ScRh2Si2 (Fmmm) was studied in r2SCAN meta-GGA, where its atomic volume equals 15.4 A^3/atom.

Within HSE06 hybrid DFT, Ta2W3Nb2 (R-3m) is found to have an atomic volume of 16.8 A^3/atom.

As measured, unstrained PdTe (P63/mmc) has a volume of 21.17 Å³/atom (diffraction). Within HSE06 hybrid DFT, kotulskite (PdTe) (P6_3/mmc) (uniaxially strained by -1.5% along [0001]) is found to have an atomic volume of 21.2 A^3/atom.

Measurements on unstrained PbTe (Fm-3m) find a volume of 33.73 Å³/atom (diffraction). PbTe (P6_3/mmc) (uniaxially strained by +1.6% along [11-20]) was studied in PBEsol0, where its atomic volume equals 34.0 A^3/atom.

Within HSE06 hybrid DFT, LiGeP (R3m) is found to have an atomic volume of 18.8 A^3/atom.

LiAgGa2S4 (I-42m) (+1.2% equibiaxial strain in (001)) was studied in r2SCAN meta-GGA, where its atomic volume equals 20.8 A^3/atom.

Experiment gives BaSe3 (P-421m) at ambient pressure a volume of 28.15 Å³/atom (diffraction). BaSe3 (P-42_1m) (under 1.5 GPa pressure) was studied in r2SCAN meta-GGA, where its atomic volume equals 27.8 A^3/atom.

RbBa2TaO5 (Immm) was studied in PET-OMat-S (machine-learned potential), where its atomic volume equals 18.4 A^3/atom.

Within DFT (PBEsol), AuIn (Pm-3m) is found to have an atomic volume of 20.0 A^3/atom.

Hf4AlAsN2 (P-6m2) was studied in MS-B86bl, where its atomic volume equals 15.4 A^3/atom.

In2BNP2 (Cm) (uniaxially strained by -1.5% along [001]) was studied in r2SCAN meta-GGA, where its atomic volume equals 17.0 A^3/atom.

Within HISS+SOC, Zr8AgAuIn2 (C2/m) is found to have an atomic volume of 21.8 A^3/atom.